Computed values

With DFT-HSE06, we obtain for rhombohedral GeBi2Te4 in R-3m, no. 166 a calculated band gap of 1.02 eV. As measured, it has a band gap of 0.18 eV. With DFT-r2SCAN, we obtain for hexagonal Pd2Si (ε_biax = -3% in the (11-20) plane, all other strains zero) a calculated band gap of 0.00 eV. Experiment gives unstrained Pd2Si (P-62m) a band gap of 0 eV (a metal, no gap). With DFT-r2SCAN, we obtain for trigonal MgZn7S5Se3 in P3m1, no. 156 a calculated band gap of 2.11 eV. Calculations on tetragonal RbMgAgTe2 (rubidium magnesium silver telluride) in I-4m2, no. 119 with DFT-HSE06 yield a calculated band gap of 2.30 eV. With DFT-HSE06, we obtain for monoclinic Mg2PbZnTe4 (magnesium lead zinc telluride) in Pm, no. 6 a calculated band gap of 1.29 eV. Calculations on monoclinic MgMn3SeSTe2 in Cm, no. 8 (keeping the MgCd3SeSTe2 lattice) with evGW@r²SCAN yield a calculated band gap of 2.21 eV. Calculations on VMn2Si in P4/mmm (+1.5% biaxial strain in the (001) plane) with vdW-DF2 yield a calculated band gap of 0.00 eV. Calculations on trigonal MgZn5SeTe5 in P3m1, no. 156 with SCAN0 yield a calculated band gap of 3.13 eV. Calculations on tetragonal NpAsTe in P4/nmm, no. 129 (uniaxial ε_[001] = +3%, ε⊥ = 0) with r²SCAN+SOC yield a calculated band gap of 0.00 eV. With mBEEF, we obtain for cubic Li2ZnTi3O8 (lithium zinc titanium oxide) in P213, no. 198 a calculated band gap of 3.74 eV. Calculations on cubic Eu-Co-Zn compound EuCoZn3 in Pm-3m, no. 221 (at p = 15 GPa) with DFT-r2SCAN yield a calculated band gap of 0.00 eV. Calculations on Ba2ScBiPb2O9 in Cmmm with DFT-PBEsol yield a calculated band gap of 0.94 eV. Calculations on CuAu-ordered CuInS2 with GW (G₀W₀@HSE06) yield a calculated band gap of 1.00 eV. When CuInS2 (I-42d) is measured, the band gap is 1.5 eV (optical absorption and thermoreflectance). With PBEsol+DMFT, we obtain for trigonal NbW3S3Se5 in P3m1, no. 156 (at p = 3 GPa) a calculated band gap of 0.00 eV. Calculations on orthorhombic WB4 (tungsten boride) in Immm, no. 71 with DFT-HSE06 yield a calculated band gap of 0.00 eV. Calculations on orthorhombic MoN (molybdenum nitride) in Pnma, no. 62 (uniaxial strain ε = -2.4% along [001]) with DFT-HSE06 yield a calculated band gap of 0.00 eV. In experiments on unstrained MoN (P63mc), the band gap is 0 eV (a metal, no gap). With r²SCAN50, we obtain for triclinic C2BrNO in P-1, no. 2 (keeping the C2ClNO lattice) a calculated band gap of 6.75 eV. With SOGGA, we obtain for orthorhombic Sc3InAl2N6 (scandium indium aluminum nitride) in Amm2, no. 38 (uniaxial ε_[010] = +2.4%, ε⊥ = 0) a calculated band gap of 0.66 eV. Calculations on triclinic C4H4GaI3N2 in P-1, no. 2 (ε_biax = -3.6% in the (010) plane, all other strains zero) with HISS+SOC yield a calculated band gap of 3.48 eV. Calculations on tetragonal Ba-Ca-Ta-Ir compound Ba3CaTa4Ir4 in I4mm, no. 107 (uniaxial strain ε = +1.6% along [100]) with DFT-PBEsol yield a calculated band gap of 0.00 eV. With HSE06+D3, we obtain for monoclinic C6HBr2N3O6 in C2, no. 5 a calculated band gap of 3.71 eV. With DFT-HSE06, we obtain for orthorhombic CdGeP2 in Amm2, no. 38 a calculated band gap of 0.00 eV. As measured, CdGeP2 (I-42d) has a band gap of 1.8 eV. With DFT (LDA), we obtain for monoclinic C9H3F2NO2S in C2/c, no. 15 a calculated band gap of 2.60 eV. With vdW-DF-cx, we obtain for tetragonal Rh-Au-Sn compound Rh4AuSn3 in P4/mmm, no. 123 a calculated band gap of 0.00 eV. With DFT-HSE06, we obtain for orthorhombic Ir-Cu-Al compound IrCuAl2 in Cmme, no. 67 a calculated band gap of 0.00 eV. Calculations on Sr3MgFe2O9 in P-3m1 with DD-RSH-CAM yield a calculated band gap of 0.73 eV. With LAK, we obtain for rhombohedral Bi4S3 (bismuth sulfide) in R-3m, no. 166 a calculated band gap of 0.00 eV. Calculations on monoclinic Y2Sn3Si2 (yttrium tin silicide) in C2/m, no. 12 with DFT-HSE06 yield a calculated band gap of 0.00 eV. Calculations on rhombohedral Li2AgAsI6 in R-3, no. 148 (at p = 4 GPa) with DFT-PBEsol yield a calculated band gap of 1.64 eV. Calculations on Ag2CuAsSe4 in C2 with DFT-HSE06 yield a calculated band gap of 0.24 eV. With DFT-HSE06, we obtain for tetragonal Cd5S2Se3 in I4/mmm, no. 139 (uniaxial strain ε = -2.4% along [001]) a calculated band gap of 0.53 eV. Calculations on trigonal Sc5AlB2N8 in P3m1, no. 156 (at p = 3 GPa) with r²SCANh yield a calculated band gap of 2.80 eV.